{"formula": "C7H7ClO4", "sg": "P-1", "case": "P = 1 GPa", "xc": "r2SCAN+D3(BJ)", "volume [A^3/atom]": 9.4, "observed": "C7H7ClO4 (P-1) at ambient pressure: volume 10.36 Å³/atom (120 K, diffraction)"}
{"formula": "MgCd4S4Te", "sg": "R3m", "case": "[0001] axis strained uniaxially by +1.2%", "xc": "DFT-HSE06", "cell length a [Å]": 4.212, "lattice constant c [Å]": 52.35, "mass density [g/cc]": 4.520, "average nearest-neighbor distance [Å]": 2.556, "smallest first-neighbour distance of cadmium [Å]": 2.540, "maximum first-shell bond length around cadmium [Å]": 2.843}
{"formula": "NdAuAl", "sg": "P-62m", "xc": "DFT-PBEsol", "volume [A^3/atom]": 21.3}
{"formula": "In4Al2Sb3As3", "sg": "P-4m2", "case": "+2.4% biaxial strain in the (001) plane, other dimensions held", "xc": "TASK", "median optical excitation energy [eV]": 4.155}